First-principles data

When Cs5AuO2Se (space group P4/mmm) is calculated with MACE-MPA-0 (machine-learned potential), the mean atomic volume is 39 Å³ per atom.
We ran rVV10 on C4H11NO2Te (space group Pmn21) (at 3 GPa) and found that its mean atomic volume is 8 Å³ per atom.
We ran MS0 on FeO6Sr2Ta (space group Fm-3m) and found that its mean atomic volume is 13 Å³ per atom. Measurements on FeO6Sr2Ta (P21/c) find a volume of 12.57 Å³/atom (diffraction).
When AsIn3P2 (space group I-4m2) is calculated with PET-OMAD-S (machine-learned potential), the mean atomic volume is 26 Å³ per atom.